[DFT (PBEsol)] ordered ZnS0.8Te0.2 (space group R3m): atomic volume = 21 Å³ per atom
[optB88-vdW] HfMoSn2S8 (space group C2/m), (010) plane strained biaxially by +1.5%: atomic volume = 24 Å³ per atom
[BLYP] SrIr2Ge2 (space group I4/mmm): atomic volume = 21 Å³ per atom
[r2SCAN+D3(BJ)] B1 InSe: atomic volume = 25 Å³ per atom
[PET-OMAD-S (machine-learned potential)] Zn2Si (space group Fm-3m): atomic volume = 16 Å³ per atom
[DFT (PBEsol)] Li2SrSiO4 (space group I-42m): atomic volume = 11 Å³ per atom
[DFT (LDA)] ZrS (space group P4/nmm), (001) plane strained biaxially by +1%: atomic volume = 17 Å³ per atom [observed: unstrained ZrS (P4/nmm): volume 19.88 Å³/atom (diffraction)]
[AM05] WRuIrCu (space group Pmmm): atomic volume = 14 Å³ per atom
[LAK] MgZn2O3 (space group I4/mmm): atomic volume = 10 Å³ per atom
[DFT (r2SCAN)] MgHg4SeTe4 (space group Imm2), at 4 GPa: atomic volume = 31 Å³ per atom
[OFR2] HfFeIrIn (space group F-43m), (110) plane strained biaxially by +1.2%: atomic volume = 16 Å³ per atom
[DFT (PBEsol)] SrGe2Se3 (space group P-3m1): atomic volume = 24 Å³ per atom
[HISS] Al3BP4 (space group R3m): atomic volume = 18 Å³ per atom
[DFT (LDA)] TaCuGe2 (space group P4/mmm): atomic volume = 15 Å³ per atom
[optB88-vdW] NbRuSi (space group I4mm): atomic volume = 15 Å³ per atom
[hybrid DFT (HSE06)] RuGaGe (space group F-43m): atomic volume = 17 Å³ per atom